{"compound": "cubic K4SnS4", "space_group": "P-43m", "method": "GGA-PBEsol", "shear modulus (Hill average) [GPa]": 9.18, "Young's modulus (Hill average) [GPa]": 23.73, "elastic constant C11 [GPa]": 34.65, "elastic constant C12 [GPa]": 11.32, "elastic constant C44 [GPa]": 7.81}
{"compound": "MgZnSiO4", "space_group": "I212121", "method": "SevenNet-l3i5 (machine-learned potential)", "shear modulus (Hill average) [GPa]": 44.04, "Young's modulus (Hill average) [GPa]": 117.5, "Poisson's ratio (Hill average)": 0.334, "longitudinal speed of sound in a polycrystal [km/s]": 6.939, "transverse speed of sound in a polycrystal [km/s]": 3.463, "elastic Debye temperature [K]": 508.9}
{"compound": "tetragonal WO3", "space_group": "P4/nmm", "method": "MACE-MPA-0 (machine-learned potential)", "shear modulus (Hill average) [GPa]": 94.63, "Young's modulus (Hill average) [GPa]": 240.3, "energy relative to the P6/mmm structure [meV/atom]": -4.15, "Poisson's ratio (Hill average)": 0.269, "longitudinal speed of sound in a polycrystal [km/s]": 6.712, "transverse speed of sound in a polycrystal [km/s]": 3.771}
{"compound": "rock-salt PbTe", "method": "r²SCAN", "shear modulus (Hill average) [GPa]": 26.42, "Young's modulus (Hill average) [GPa]": 65.93, "elastic constant C11 [GPa]": 117.9, "elastic constant C12 [GPa]": 6.41, "elastic constant C44 [GPa]": 15.19, "experiment": "shear modulus 21.1 GPa (rock salt, ultrasonic sound velocity), Young's modulus 58 GPa, C11 107.2 GPa (altaite, 298 K), C12 7.7 GPa (single crystal, 298 K, adiabatic), C44 13 GPa (altaite, 298 K)"}
{"compound": "Li2AgAl", "space_group": "Fm-3m", "method": "PET-OMat-S (machine-learned potential)", "shear modulus (Hill average) [GPa]": 15.53, "Young's modulus (Hill average) [GPa]": 41.48, "elastic constant C11 [GPa]": 43.71, "elastic constant C12 [GPa]": 41.16, "elastic constant C44 [GPa]": 45.83, "Poisson's ratio (Hill average)": 0.335}
{"compound": "tetragonal TiSiO4", "space_group": "I-4", "method": "rigid-ion Morse (force field)", "shear modulus (Hill average) [GPa]": 34.40, "Young's modulus (Hill average) [GPa]": 93.35, "elastic constant C11 [GPa]": 167.5, "elastic constant C12 [GPa]": 61.94, "elastic constant C13 [GPa]": 96.61, "elastic constant C33 [GPa]": 132.8}
{"compound": "rhombohedral W3CrO12", "space_group": "R-3", "method": "PET-OMAD-S (machine-learned potential)", "shear modulus (Hill average) [GPa]": 57.63, "Young's modulus (Hill average) [GPa]": 111.1, "elastic constant C11 [GPa]": 117.6, "elastic constant C12 [GPa]": 1.42, "elastic constant C13 [GPa]": -11.92, "elastic constant C33 [GPa]": 120.6}
{"compound": "PbSiGe2", "space_group": "P-4m2", "method": "GGA-PBE", "remark": "doubtful: differences from other cells or methods may come from unequal k-meshes, smearings or other settings", "shear modulus (Hill average) [GPa]": 28.92, "Young's modulus (Hill average) [GPa]": 72.62, "elastic constant C11 [GPa]": 91.46, "elastic constant C12 [GPa]": 24.01, "elastic constant C13 [GPa]": 34.38, "elastic constant C33 [GPa]": 77.28}
{"compound": "fcc Pd", "method": "CHGNet 0.3.0 (machine-learned potential)", "shear modulus (Hill average) [GPa]": 30.66, "Young's modulus (Hill average) [GPa]": 86.48, "elastic constant C11 [GPa]": 183.1, "elastic constant C12 [GPa]": 150.3, "elastic constant C44 [GPa]": 46.64, "Poisson's ratio (Hill average)": 0.411, "experiment": "shear modulus 43 GPa (polycrystal), Young's modulus 117 GPa (99.5% purity), C11 221 GPa (fcc, single crystal), C12 176 GPa (cubic, single crystal), C44 71.73 GPa (fcc, single crystal, 300 K, adiabatic), Poisson's ratio 0.39 (fcc)"}
{"compound": "monoclinic PtPdGeSi", "space_group": "Pm", "method": "PET-OMat-S (machine-learned potential)", "shear modulus (Hill average) [GPa]": 50.36, "Young's modulus (Hill average) [GPa]": 134.9, "Poisson's ratio (Hill average)": 0.340, "longitudinal speed of sound in a polycrystal [km/s]": 4.459, "transverse speed of sound in a polycrystal [km/s]": 2.198, "elastic Debye temperature [K]": 291.4}
{"compound": "CoPtFe2", "space_group": "P2/m", "method": "MACE-MPA-0 (machine-learned potential)", "shear modulus (Hill average) [GPa]": 58.46, "Young's modulus (Hill average) [GPa]": 159.1, "Poisson's ratio (Hill average)": 0.361, "longitudinal speed of sound in a polycrystal [km/s]": 4.777, "transverse speed of sound in a polycrystal [km/s]": 2.231, "elastic Debye temperature [K]": 318.6}
{"compound": "trigonal Mo4S3Se3Te2", "space_group": "P3m1", "method": "PET-OMat-S+D3(BJ) (machine-learned potential)", "shear modulus (Hill average) [GPa]": 33.43, "Young's modulus (Hill average) [GPa]": 83.42, "elastic constant C11 [GPa]": 176.2, "elastic constant C12 [GPa]": 52.09, "elastic constant C13 [GPa]": 16.62, "elastic constant C33 [GPa]": 57.78}
{"compound": "rhombohedral NaInF4", "space_group": "R-3m", "method": "PET-MAD-S 1.6 (machine-learned potential)", "shear modulus (Hill average) [GPa]": 28.62, "Young's modulus (Hill average) [GPa]": 75.46, "elastic constant C11 [GPa]": 125.0, "elastic constant C12 [GPa]": 70.92, "elastic constant C13 [GPa]": 40.67, "elastic constant C33 [GPa]": 89.03}
{"compound": "orthorhombic Fe2Pt3Ni3", "space_group": "Pmmm", "method": "EAM (force field)", "shear modulus (Hill average) [GPa]": 52.03, "Young's modulus (Hill average) [GPa]": 143.3}
{"compound": "Rh2AuAg", "space_group": "P2/m", "method": "MACE-MPA-0 (machine-learned potential)", "shear modulus (Hill average) [GPa]": 61.72, "Young's modulus (Hill average) [GPa]": 164.7, "Poisson's ratio (Hill average)": 0.334, "longitudinal speed of sound in a polycrystal [km/s]": 4.306, "transverse speed of sound in a polycrystal [km/s]": 2.150, "elastic Debye temperature [K]": 285.7}
{"compound": "6H-SiC", "space_group": "P63mc", "system": "starting from the P63mc structure", "method": "GGA-PBE", "shear modulus (Hill average) [GPa]": 184.4, "Young's modulus (Hill average) [GPa]": 429.8, "elastic constant C11 [GPa]": 482.7, "elastic constant C12 [GPa]": 106.8, "elastic constant C13 [GPa]": 53.88, "experiment": "shear modulus 183 GPa (α (mainly 6H), ceramic, pressureless sintered with B, residual graphite, density 3.163 g/cm3, ultrasonic wave speeds), Young's modulus 410 GPa (α (mainly 6H), ceramic, 99.3% dense, sintered with 3700 ppm B, minor graphite), C11 501 GPa (6-layer polytype, single crystal, 300 K), C12 95 GPa (6H, single crystal), C13 52 GPa (6-layer polytype, single crystal, 300 K)"}
{"compound": "anatase HfO2", "space_group": "I41/amd", "method": "GGA-PBEsol", "shear modulus (Hill average) [GPa]": 49.28, "Young's modulus (Hill average) [GPa]": 136.4, "energy relative to the Pca21 structure [meV/atom]": 17.76, "experiment": "HfO2 (P21/c): shear modulus 109.2 GPa (powder, sonic resonance at room temperature), Young's modulus 283.6 GPa (powder, sonic resonance at room temperature)"}
{"compound": "InGaSb2", "space_group": "P3m1", "method": "MACE-MPA-0 (machine-learned potential)", "shear modulus (Hill average) [GPa]": 21.67, "Young's modulus (Hill average) [GPa]": 55.93, "elastic constant C11 [GPa]": 74.40, "elastic constant C12 [GPa]": 34.68, "elastic constant C13 [GPa]": 24.04, "elastic constant C33 [GPa]": 86.06}
{"compound": "cubic VO", "space_group": "Pm-3m", "system": "using the NbO cell parameters", "method": "MACE-MPA-0 (machine-learned potential)", "shear modulus (Hill average) [GPa]": 43.54, "Young's modulus (Hill average) [GPa]": 116.0, "elastic constant C11 [GPa]": 140.8, "elastic constant C12 [GPa]": 101.8, "elastic constant C44 [GPa]": 73.87, "Poisson's ratio (Hill average)": 0.332}
{"compound": "In2GaAlO6", "space_group": "Cm", "method": "MACE-MPA-0 (machine-learned potential)", "shear modulus (Hill average) [GPa]": 58.90, "Young's modulus (Hill average) [GPa]": 153.8, "Poisson's ratio (Hill average)": 0.305, "longitudinal speed of sound in a polycrystal [km/s]": 6.127, "transverse speed of sound in a polycrystal [km/s]": 3.243, "elastic Debye temperature [K]": 464.8}
{"compound": "tetragonal MoNiSi2", "space_group": "P4/mmm", "method": "MACE-MPA-0 (machine-learned potential)", "shear modulus (Hill average) [GPa]": 61.96, "Young's modulus (Hill average) [GPa]": 171.8, "elastic constant C11 [GPa]": 301.6, "elastic constant C12 [GPa]": 246.8, "elastic constant C13 [GPa]": 207.0, "elastic constant C33 [GPa]": 341.0}
{"compound": "monoclinic Tl2ZnCl4", "space_group": "P21", "method": "PET-OMat-S (machine-learned potential)", "shear modulus (Hill average) [GPa]": 3.61, "Young's modulus (Hill average) [GPa]": 9.47, "Poisson's ratio (Hill average)": 0.311, "longitudinal speed of sound in a polycrystal [km/s]": 1.709, "transverse speed of sound in a polycrystal [km/s]": 0.894, "elastic Debye temperature [K]": 93.44}
{"compound": "face-centered cubic Au", "method": "PET-OMat-S (machine-learned potential)", "shear modulus (Hill average) [GPa]": 2.76, "Young's modulus (Hill average) [GPa]": 8.23, "elastic constant C11 [GPa]": 132.8, "elastic constant C12 [GPa]": 130.8, "elastic constant C44 [GPa]": 5.35, "experiment": "shear modulus 28.5 GPa (polycrystal, hard drawn), Young's modulus 79 GPa (fcc, 293 K, annealed), C11 192.44 GPa (single crystal, 296.5 K), C12 157 GPa (single crystal, 298 K, adiabatic), C44 43.6 GPa (single crystal, 298 K)"}
{"compound": "trigonal Cd3SSeTe", "space_group": "P3m1", "method": "r²SCAN", "shear modulus (Hill average) [GPa]": 15.16, "Young's modulus (Hill average) [GPa]": 41.22, "elastic constant C11 [GPa]": 70.44, "elastic constant C12 [GPa]": 40.74, "elastic constant C13 [GPa]": 34.27}